Calculated properties

DFT (r2SCAN) gives dineodymium tritelluride (Nd2Te3) [Pnma, No. 62] a V/N of 33 Å³/atom. In experiments on Nd2Te3 (Pnma), the volume is 31.72 Å³/atom (153 K, diffraction).
BEEF-vdW gives Cs2Cd3Te4 [Ibam, No. 72] a V/N of 42 Å³/atom. In the lab, it shows a volume of 37.08 Å³/atom (diffraction).
optB86b-vdW predicts that half-Heusler HfPtSn has a V/N of 21 Å³/atom. When HfPtSn (F-43m) is measured, the volume is 20.94 Å³/atom (diffraction).
DFT (r2SCAN) predicts that CsCdAuS2 [Cmme, No. 67] has a V/N of 29 Å³/atom. In the lab, CsCdAuS2 (Cmme) shows a volume of 27.93 Å³/atom (diffraction).
r2SCANh gives double perovskite Cs2TlAgBr6 a V/N of 34 Å³/atom.
vdW-DF3-opt2 predicts that LuPd3 [Pm-3m] has a V/N of 17 Å³/atom. Measurements on it find a volume of 16.35 Å³/atom (diffraction).
optB86b-vdW gives calcite calcium carbonate a V/N of 12 Å³/atom. As measured, it has a volume of 12.25 Å³/atom (297 K, diffraction).
PET-OMATPES (a learned potential that was trained on r2SCAN), at its own relaxed structure and not DFT's gives LuRh2 Laves phase a V/N of 17 Å³/atom. In experiments on it, the volume is 17.04 Å³/atom (diffraction).
optB86b-vdW gives cerium hexaboride (CeB6) [Pm-3m, No. 221] a V/N of 10 Å³/atom. Measurements on CeB6 (Pm-3m) find a volume of 10.16 Å³/atom (338 K, diffraction).
OFR2 gives USi3 [Pm-3m] a V/N of 16 Å³/atom. When it is measured, the volume is 16.36 Å³/atom (diffraction).
HSEsol gives ytterbium hexaboride (YbB6) [Pm-3m, No. 221] a V/N of 10 Å³/atom.
DFT-PBE gives Pb2MnO4 [P-42_1c, No. 114] a V/N of 16 Å³/atom. When it is measured, the volume is 14.98 Å³/atom (diffraction).
B3LYP gives beta′-Ni2TiAl a V/N of 13 Å³/atom.
PBE0 gives rhombohedral diantimony tritelluride [R-3m, No. 166] a V/N of 34 Å³/atom. Experimentally, it has a volume of 31.97 Å³/atom (302 K, diffraction).
BLYP gives dipotassium tetraborate (K2B4O7) [P-1, No. 2] a V/N of 13 Å³/atom. When it is measured, the volume is 11.92 Å³/atom (diffraction).
AM05 predicts that RhGa3 [P4_2/mnm, No. 136] has a V/N of 17 Å³/atom. Measurements on RhGa3 (Cmc21) find a volume of 15.56 Å³/atom (diffraction).
DFT (LDA) gives La3CuO2S3 [Pnma, No. 62] a V/N of 18 Å³/atom. When it is measured, the volume is 19.20 Å³/atom (diffraction).
r2SCANh predicts that RbBa2P5O15 [Pc] has a V/N of 15 Å³/atom. Experiment gives RbBa2P5O15 (Pc) a volume of 14.94 Å³/atom (173 K, diffraction).
B3LYP gives Sr2Si5N8 [Pmn21] a V/N of 12 Å³/atom.
PET-OMat (a learned potential that was trained on PBE), at its own relaxed structure and not DFT's gives delta-AuSn [P63/mmc] a V/N of 24 Å³/atom. In the lab, it shows a volume of 22.35 Å³/atom (diffraction).
PBE+D3 gives AuI [P42/ncm] a V/N of 31 Å³/atom. When AuI (P42/ncm) is measured, the volume is 32.48 Å³/atom (diffraction).
PET-OMATPES (a learned potential that was trained on r2SCAN), at its own relaxed structure and not DFT's predicts that alpha-sodium vanadium trioxide [C2/c, No. 15] has a V/N of 14 Å³/atom. In the lab, NaVO3 (Cc) shows a volume of 13.74 Å³/atom (diffraction).
BEEF-vdW predicts that C15 ZrMo2 [Fd-3m, No. 227] has a V/N of 18 Å³/atom. Experiment gives it a volume of 18.15 Å³/atom (diffraction).
DFT-PBEsol predicts that orthorhombic cupric telluride has a V/N of 22 Å³/atom. Measurements on it find a volume of 21.37 Å³/atom (diffraction).
DFT (r2SCAN) predicts that B33 ZrNi [Cmcm] has a V/N of 17 Å³/atom. Experiment gives it a volume of 16.65 Å³/atom (diffraction).
DFT (r2SCAN) gives dilead trioxide (Pb2O3) [P2_1/c, No. 14] a V/N of 16 Å³/atom. Experimentally, it has a volume of 15.28 Å³/atom (diffraction).
DFT (LDA) predicts that MoPt2-type VPt2 [Immm, No. 71] has a V/N of 14 Å³/atom. As measured, it has a volume of 14.39 Å³/atom (diffraction).
revPBE+D3 gives Y5Pb3 [P6_3/mcm, No. 193] a V/N of 28 Å³/atom.
MS2 predicts that β-palladium monohydride has a V/N of 8 Å³/atom. Measurements on it find a volume of 8.52 Å³/atom (diffraction).
optB86b-vdW predicts that spinel zinc cobaltite has a V/N of 9 Å³/atom.
RPBE gives A15 Mo3Ga a V/N of 16 Å³/atom. Measurements on it find a volume of 15.06 Å³/atom (65 K, diffraction).
vdW-DF2 gives antifluorite dilithium selenide [Fm-3m, No. 225] a V/N of 19 Å³/atom. When it is measured, the volume is 18.05 Å³/atom (diffraction).